Calculated properties

Crystal	Symmetry	System	Method	Remark	Result	measured
Bi2 Te3	R-3m, #166	(0001) biaxial strain, ε = +1.6%	PET-OMAD-S+D3(BJ) (machine-learned potential)	-	energy relative to the unstrained cell 1.835 meV/atom; mean in-plane stress, positive in tension 0.568 GPa	-
O2 V1	I4/m, #87	under 5 GPa pressure	DFT-PBEsol	-	largest spin moment on one atom 1.004 μB	-
Ge1 Hf1 O8 Si1 W1	P-1, #2	-	DFT (LDA)	-	volume 10.0 Å³ per atom	-
ilmenite ZnSnO<sub>3</sub>	-	(0001) biaxial strain, ε = +3%	DFT-PBE	-	calculated band gap 0.98 eV	unstrained ZnSnO3 (R-3): band gap 3.7 eV (powder, optical absorption)
Co1 Cu1	P6<sub>3</sub>/mmc, #194	(0001) biaxial strain, ε = +1.5%	MEAM (force field)	-	energy relative to the unstrained cell 4.614 meV/atom; mean in-plane stress, positive in tension 4.082 GPa	-
Co1 Ni2 Ru1 Si8	R3m, #160	[1-100]–[0001] shear strain: +0.75%	DFT-PBE	-	density of states within about 0.4 eV of the Fermi level 0.279 states/eV per atom	-
Ge1 Si2	P3m1, #156	-	Tersoff (force field)	without LO-TO splitting	top optical phonon 513 cm⁻¹	-
Mo3 Re1 S8	P-6m2, #187	-	GFN1-xTB (tight binding)	doubtful: it relaxed to a cell whose proportions differ from the given one's by over 8%	volume 17.8 Å³ per atom	-
cadmium dolomite (CdMgC<sub>2</sub>O<sub>6</sub>)	-	-	DFT-PBEsol	-	lowest optical phonon at the zone centre (negative if imaginary) 132.2 cm⁻¹; mean electronic relative permittivity 3.123; long-wavelength refractive index (mean over directions) 1.767; birefringence (extraordinary less ordinary index) -0.232	-
O2 Si1	C222<sub>1</sub>, #20	biaxially strained by +2% in the (001) plane, cell otherwise fixed	DFT-PBE	-	energy relative to the unstrained cell 2.539 meV/atom; mean in-plane stress, positive in tension 1.270 GPa	-
Br4 Fe1 Mn1	-	sheet, in-plane uniaxial ε = +4%, ⊥ shortest lattice translation, other dimensions kept constant	DFT (LDA)	-	work function 5.59 eV	-
Ge1 Mg4 O8 Si1	P3m1, #156	-	SevenNet-l3i5 (machine-learned potential)	-	energy of formation -2.52 eV per atom	-
3C-SiC	-	+2.4% [001] uniaxial strain	PET-OMat-S (machine-learned potential)	-	volume 10.6 Å³ per atom	unstrained SiC (F-43m): volume 10.35 Å³/atom (diffraction)
1T-PdTe<sub>2</sub>	-	under 4 GPa pressure	LAK	-	density of states within about 0.2 eV of the Fermi level 0.473 states/eV per atom; mean Fermi velocity 6.943 10⁵ m/s	-
Mg1 Pb2 Se2 Te1	Imm2, #44	(010) biaxial strain, ε = +1.5%	PW91	-	energy relative to the unstrained cell 5.354 meV/atom; mean in-plane stress, positive in tension 1.805 GPa	-
TiCrP	P-62m	-	DFT-PBEsol	-	energy of formation -1.05 eV per atom	-
Bi2 Sb2 Se1 Te5	-	sheet, uniaxially strained by +1.5% along a shortest lattice vector	RPBE	-	electron affinity 4.41 eV	-
Al1 Dy1 O3	R-3c, #167	-	DFT-PBEsol	-	volume 10.1 Å³ per atom	-
γ-Si3N4	Fd-3m	at 15 GPa	SevenNet-0+D3(BJ) (machine-learned potential)	-	enthalpy relative to the P63/m structure -77.34 meV/atom	-
LaFeSi	P4/nmm	+0.5% uniaxial strain along [110]	MACE-MPA-0 (machine-learned potential)	-	energy relative to the unstrained cell 0.211 meV/atom; uniaxial stress, positive in tension 0.691 GPa	-
Al1 B3 N4	P-6m2, #187	under 1.5 GPa pressure	optB86b-vdW	-	volume 10.2 Å³ per atom	-
Se1 Te1 Zn2	P-4m2, #115	-	DFT-PBEsol	-	volume 25.1 Å³ per atom	-
Co1 Fe1	R-3m, #166	-	DFT-PBE	doubtful: it includes the strain energy of another functional's geometry	energy of formation 0.10 eV per atom	-
Mn1 Na2 O4 Si1	Pmn2<sub>1</sub>, #31	-	PBE+U	-	largest spin moment on one atom 4.590 μB	-